Simulation summary

| crystal | symmetry | system | method | remark | result | experiment |
|---|---|---|---|---|---|---|
| SnAl4SiSe2 | I-4 | - | r²SCAN+D3(BJ) | - | hole effective mass (harmonic mean over directions) 0.488 m0; ω_max(Γ) of the simulation cell 438.3 cm-1; excess enthalpy over a mechanical mixture of I-42d Al2SiSe and I-42d Al2SnSe 11.63 meV per atom | - |
| In6SbPTe4 | C2/m | - | PBEsol | - | volume 27.2 Å3/atom | - |
| Al2CuPSe2 | I-4m2 | - | PBEsol | - | Debye temperature from elastic constants 345.4 K | - |
| SeO2 | P42/mbc | +1.5% shear strain between [110] and [001] | rVV10 | - | strain energy 0.028 meV per atom; shear stress 0.043 GPa | - |
| TiTaZrAl5 | P4/mmm | - | WC | - | average DOS within approximately ±0.2 eV of the Fermi level 0.398 states/eV per atom | - |
| In6Te5S | Cm | - | r²SCAN+D3(BJ) | - | me* 0.11 m0 | - |
| LiBaSb | P63/mmc | - | PBEsol | - | formation energy per atom -0.97 eV/atom | - |
| K2SeO3 | P-3m1 | - | PBEsol | - | ω_max(Γ) of the simulation cell 812.5 cm-1 | - |
| ordered Ge0.2Si0.8C | I-4m2 | - | PBEsol | - | Debye temperature from elastic constants 1018 K | - |
| LiLa2TaS4O2 | P1 | - | PBEsol | without LO-TO splitting | top zone-centre optical mode 658 cm-1 | - |
| Cd3Sn3BiAs2Sb3 | Cm | - | PET-OMAD-S (machine-learned potential) | - | VRH shear modulus G 13.29 GPa; Young's modulus E in the Hill approximation 35.89 GPa; ω_max(Γ) of the simulation cell 224.4 cm-1; excess enthalpy over a mechanical mixture of R3m CdSnAsSb and R3m CdSnBiSb -5.585 meV per atom; Poisson's ratio νH in the Hill approximation 0.351; longitudinal sound velocity vl (polycrystalline) 3.086 km/s | - |
| ordered In0.25Al0.75As | I-42m | on the lattice of InAl3P4 | LAK | - | calculated bandgap 2.05 eV | - |
| ordered Si0.5Ge0.5 | P3m1 | +4.5% biaxial strain in the (0001) plane | GFN1-xTB (tight binding) | without LO-TO splitting | top zone-centre optical mode 316 cm-1 | Si0.5Ge0.5 (diamond-type random alloy, Fd-3m): highest zone-centre phonon 490 cm⁻¹ (film, 300 K, Raman scattering) |
| Co2YSi2 | I4/mmm | - | HSE06 | - | lowest zone-centre optic mode frequency (negative when imaginary) 180.6 cm-1 | - |
| BaAu2Te2 | I4/mmm | - | revTPSS | doubtful: the gap is so narrow that the bands may be crossed or inverted | calculated bandgap 0.12 eV | - |
| Ga2ZnSc3 | P4/mmm | - | LDA | - | average DOS within approximately ±0.2 eV of the Fermi level 0.598 states/eV per atom | - |